HgCd4Te5 in I-4; HSE; theoretical smallest direct band-gap energy Eg,dir: 1.24 eV; vs measured: HgCd4Te5 (alloy, F-43m): band gap 1.05 eV (300 K, optical transmission)
ZnBe3Se4 in I-42m; HSE; theoretical smallest direct band-gap energy Eg,dir: 3.54 eV; theoretical electronic band gap Eg with SOC included: 3.39 eV
LiBH3 in C2/m; HSE; theoretical smallest direct band-gap energy Eg,dir: 6.53 eV
strontium tetraborate in Pmn2_1; HSE; theoretical smallest direct band-gap energy Eg,dir: 9.59 eV; theoretical electronic band gap Eg with SOC included: 9.22 eV; vs measured: optical gap 10.33 eV (orthorhombic Pmn21, optical absorption edge)
MnGa4O8 in C2/m; HSE; theoretical smallest direct band-gap energy Eg,dir: 3.54 eV
Sr2Bi2S5 in P-3m1; HSE; theoretical smallest direct band-gap energy Eg,dir: 1.69 eV; theoretical electronic band gap Eg with SOC included: 1.05 eV
Ca3BN3 in P4/mmm; HSE; theoretical smallest direct band-gap energy Eg,dir: 1.32 eV
strontium aluminum niobate in Fm-3m; HSE; theoretical smallest direct band-gap energy Eg,dir: 4.52 eV